Computed values

compound, space group, case, functional, result, measured
Ta2SnO6, "C2/m, monoclinic", under biaxial strain of -1.6% in the (001) plane, DFT (r2SCAN), unit cell dimension a 9.856 Å; b-axis lattice constant 3.791 Å; lattice constant c 7.528 Å; density 7.442 g/cm³; mean nearest-neighbor separation 1.943 Å; minimum first-shell distance around Sn 2.477 Å, -
YAg2Ga2, I4/mmm, at 2.5 GPa, DFT (r2SCAN), unit cell dimension a 4.224 Å; lattice constant c 10.67 Å; density 7.749 g/cm³; mean nearest-neighbor separation 2.622 Å; minimum first-shell distance around Ag 2.581 Å; longest Ag–X distance (X = first-shell neighbor) 2.581 Å, -
LaCoZn3, "Pm-3m, cubic", at 15 GPa, DFT (r2SCAN), unit cell dimension a 4.387 Å; density 7.747 g/cm³; mean nearest-neighbor separation 2.375 Å; minimum first-shell distance around Zn 2.194 Å; longest Zn–X distance (X = first-shell neighbor) 2.194 Å; relative volume change -12.58 %, -
Fe6SiN2, "P-31m, trigonal", at 15 GPa, DFT-PBEsol, unit cell dimension a 4.844 Å; lattice constant c 4.321 Å; density 7.397 g/cm³; mean nearest-neighbor separation 1.895 Å; average nearest-neighbor distance at the 6-coordinate Si site 2.209 Å, -
SrPd2Si2, "P4/nmm, tetragonal", -, DFT (r2SCAN), unit cell dimension a 4.286 Å; lattice constant c 10.08 Å; density 6.393 g/cm³; mean nearest-neighbor separation 2.635 Å; minimum first-shell distance around Sr 3.275 Å; longest Sr–X distance (X = first-shell neighbor) 3.792 Å, -
ordered In0.8Ga0.2Sb0.4As0.6, "Cm, monoclinic", -, DFT (r2SCAN), unit cell dimension a 22.76 Å; b-axis lattice constant 4.387 Å; lattice constant c 6.207 Å; density 5.551 g/cm³; mean nearest-neighbor separation 2.613 Å; angle β between the conventional lattice vectors a and c 105.7 deg, -
C15H7Cl2N4O2, P21/c, at 0.5 GPa, r2SCAN+D3(BJ), unit cell dimension a 6.560 Å; b-axis lattice constant 10.01 Å; lattice constant c 20.59 Å; density 1.744 g/cm³; mean nearest-neighbor separation 1.217 Å; minimum first-shell distance around O 1.233 Å, "C15H7Cl2N4O2 (P21/c): a = 6.872 Å (single crystal, 293 K, single-crystal X-ray diffraction, on the paper's own axes)"
Au3Ni5, I-4m2, spins ferromagnetic, DFT (r2SCAN), unit cell dimension a 3.708 Å; lattice constant c 15.35 Å; density 13.92 g/cm³; mean nearest-neighbor separation 2.585 Å, -
CrAlF6, "R-3, rhombohedral", -, DFT-PBEsol, unit cell dimension a 4.939 Å; lattice constant c 12.86 Å; density 3.538 g/cm³; mean nearest-neighbor separation 1.824 Å, -
PSF3, "Pmn21, orthorhombic", at 6 GPa, HSE06+D3, unit cell dimension a 5.905 Å; b-axis lattice constant 5.541 Å; lattice constant c 4.392 Å; density 2.773 g/cm³; mean nearest-neighbor separation 1.594 Å; minimum first-shell distance around S 1.848 Å, -
Ti3Rh6Fe2Co, "C2/m, monoclinic", -, DFT-PBEsol, unit cell dimension a 8.991 Å; b-axis lattice constant 5.398 Å; lattice constant c 6.488 Å; density 9.844 g/cm³; mean nearest-neighbor separation 2.595 Å; angle β between the conventional lattice vectors a and c 93.45 deg, -
Ba2ScAuO6, "Fm-3m, cubic", -, DFT (r2SCAN), unit cell dimension a 8.204 Å; density 7.370 g/cm³; mean nearest-neighbor separation 2.196 Å, -
ordered Rb1.5K0.5CdPb, "Pm, monoclinic", -, DFT-PBEsol, unit cell dimension a 7.051 Å; b-axis lattice constant 6.605 Å; lattice constant c 7.187 Å; density 4.798 g/cm³; mean nearest-neighbor separation 3.334 Å; angle β between the conventional lattice vectors a and c 104.9 deg, -
Hg4ZnSeTe4, R3m, -0.5% uniaxial strain along [0001], DFT (r2SCAN), unit cell dimension a 4.539 Å; lattice constant c 55.28 Å; density 7.358 g/cm³; mean nearest-neighbor separation 2.735 Å; minimum first-shell distance around Hg 2.668 Å; longest Hg–X distance (X = first-shell neighbor) 2.839 Å, -
NiCo6Ge, "P-6m2, hexagonal", under biaxial strain of +1.5% in the (0001) plane, DFT-PBEsol, unit cell dimension a 5.034 Å; lattice constant c 3.972 Å; density 9.239 g/cm³; mean nearest-neighbor separation 2.458 Å; minimum first-shell distance around Co 2.455 Å; longest Co–X distance (X = first-shell neighbor) 2.553 Å, -
Hf3TiS8, R-3m, -, r2SCAN+D3(BJ), unit cell dimension a 7.148 Å; lattice constant c 17.88 Å; density 5.289 g/cm³; mean nearest-neighbor separation 2.481 Å, -
LaNiSb, "P63/mmc, hexagonal", -, DFT (r2SCAN), unit cell dimension a 4.399 Å; lattice constant c 8.521 Å; density 7.428 g/cm³; mean nearest-neighbor separation 2.798 Å; minimum first-shell distance around Sb 2.540 Å; longest Sb–X distance (X = first-shell neighbor) 2.540 Å, "a = 4.406, c = 8.396 Å (X-ray powder diffraction)"
FePd3Cu, "Cmcm, orthorhombic", -, DFT (r2SCAN), unit cell dimension a 3.948 Å; b-axis lattice constant 17.79 Å; lattice constant c 3.932 Å; density 10.55 g/cm³; mean nearest-neighbor separation 2.599 Å, -
TaWMo4RuIr, Pmm2, -, DFT (r2SCAN), unit cell dimension a 4.974 Å; b-axis lattice constant 4.977 Å; lattice constant c 5.039 Å; density 13.87 g/cm³; mean nearest-neighbor separation 2.559 Å, -
Ta4Cr2C3, "P3m1, trigonal", -, DFT (r2SCAN), unit cell dimension a 3.043 Å; lattice constant c 14.00 Å; density 12.77 g/cm³; mean nearest-neighbor separation 2.096 Å, -
Ti3TaCoAl5, P4mm, -, DFT (r2SCAN), unit cell dimension a 2.810 Å; lattice constant c 19.21 Å; density 5.675 g/cm³; mean nearest-neighbor separation 2.699 Å, -
Li3VO4, "I-42m, tetragonal", -, DFT-PBEsol, unit cell dimension a 4.419 Å; lattice constant c 8.618 Å; density 2.679 g/cm³; mean nearest-neighbor separation 1.811 Å, -
Ge4SPoTe2, "Fmm2, orthorhombic", under biaxial strain of +0.8% in the (001) plane, hybrid DFT (HSE06), unit cell dimension a 8.250 Å; b-axis lattice constant 11.92 Å; mean nearest-neighbor separation 2.660 Å; minimum first-shell distance around Po 2.978 Å, -
Fr2AsOF5, "I4mm, tetragonal", -1.6% [110] uniaxial strain, hybrid DFT (HSE06), unit cell dimension a 6.419 Å; lattice constant c 9.845 Å; density 5.175 g/cm³; mean nearest-neighbor separation 2.097 Å; minimum first-shell distance around O 1.655 Å; longest O–X distance (X = first-shell neighbor) 1.655 Å, -
NiMo2Si2, "C2/m, monoclinic", +1% [001] uniaxial strain, DFT (r2SCAN), unit cell dimension a 9.752 Å; b-axis lattice constant 3.488 Å; lattice constant c 8.978 Å; density 7.672 g/cm³; mean nearest-neighbor separation 2.308 Å; minimum first-shell distance around Si 2.152 Å, -
BaAl2O4, "P6322, hexagonal", under biaxial strain of -2.4% in the (0001) plane, hybrid DFT (HSE06), unit cell dimension a 5.084 Å; lattice constant c 8.985 Å; density 4.215 g/cm³; mean nearest-neighbor separation 1.898 Å; minimum first-shell distance around Al 1.737 Å; longest Al–X distance (X = first-shell neighbor) 1.748 Å, "unstrained BaAl2O4 (P63): density 3.99 g/cm³; unstrained BaAl2O4 (hexagonal, P6322): a = 5.218 Å (subcell; superstructure doubles a, X-ray diffraction)"
PtCo3, "Pm-3m, cubic", -, DFT-PBEsol, unit cell dimension a 3.605 Å; density 13.18 g/cm³; mean nearest-neighbor separation 2.549 Å; minimum first-shell distance around Pt 2.549 Å; longest Pt–X distance (X = first-shell neighbor) 2.549 Å, a = 3.664 Å
VOBr2, "Immm, orthorhombic", spin-unpolarized, r2SCAN+D3(BJ), unit cell dimension a 3.587 Å; b-axis lattice constant 3.430 Å; lattice constant c 13.08 Å; density 4.679 g/cm³; mean nearest-neighbor separation 2.154 Å, -
1T'-TaTe2, "C2/m, monoclinic", under biaxial strain of +1.5% in the (100) plane, r2SCAN+D3(BJ), unit cell dimension a 14.69 Å; b-axis lattice constant 3.717 Å; lattice constant c 9.585 Å; density 8.961 g/cm³; mean nearest-neighbor separation 2.739 Å; minimum first-shell distance around Ta 2.665 Å, "TaTe2 (C2/m): a = 14.76, b = 3.63, c = 9.32 Å (X-ray diffraction at room temperature, on the paper's own axes); unstrained TaTe2 (monoclinic, C2/m): density 9.4 g/cm³ (298 K)"
MgCoNi3O8, "R-3m, rhombohedral", -, DFT (r2SCAN), unit cell dimension a 5.569 Å; lattice constant c 14.53 Å; density 4.944 g/cm³; mean nearest-neighbor separation 1.897 Å; minimum first-shell distance around Mg 2.125 Å; longest Mg–X distance (X = first-shell neighbor) 2.125 Å, -
Fe3PtPd2Ni2, "Amm2, orthorhombic", -, DFT-PBEsol, unit cell dimension a 2.632 Å; b-axis lattice constant 14.77 Å; lattice constant c 5.194 Å; density 11.40 g/cm³; mean nearest-neighbor separation 2.513 Å; minimum first-shell distance around Fe 2.449 Å, -
Zr6ZnBi2, "P-62m, hexagonal", -, DFT (r2SCAN), unit cell dimension a 7.785 Å; lattice constant c 3.899 Å; density 8.361 g/cm³; mean nearest-neighbor separation 2.898 Å, -